ZnBi (Pbca), +1.5% biaxial strain in the (001) plane; LDA; volume: 26.0 Å3/atom; vs measured: unstrained ZnBi (P63mc): volume = 33.44 Å³/atom (diffraction)
Ga₂Se₂Te (R3m); r2SCAN+rVV10; calculated electronic band gap: 0.00 eV
LaLuSc₂O₆ (P4/mmm); PBE; formation energy per atom: -3.14 eV per atom
hexagonal-diamond Ge, started as lonsdaleite; r2SCAN (remark: doubtful: it includes the strain energy of another functional's geometry); relative energy vs. the P63/mmc polymorph: 6.96 meV/atom
Fe₄PtNi₃ (C2/m), +1% biaxial strain in the (001) plane; PBEsol; first-shell Pt bond distance (max.): 2.566 Å; strain perpendicular to the (001) plane: -0.587 %
BiAsSe₂Te, 2D sheet; PBEsol; ionization energy: 5.52 eV
CsH₂PO₃Te (Cm); PBE0@PBE; calculated electronic band gap: 4.47 eV
TiGeO₄ (P-42₁m), on the lattice of SnGeO4; PBEsol; calculated min. direct gap: 1.274 eV
In₄N₃F₃ (C2); SevenNet-0 (machine-learned potential); minimum optical phonon frequency ω_min at the Γ point (imaginary modes negative): 95.86 cm⁻¹
Pt₆Si₂Ge (P-6); PBEsol; volume: 14.6 Å3/atom
CuAlO₂ (P6₃/mmc), on the lattice of CuGaO2; r2SCANh; calculated min. direct gap: 3.867 eV
CuO, 2D sheet; rVV10; work function Φ: 5.14 eV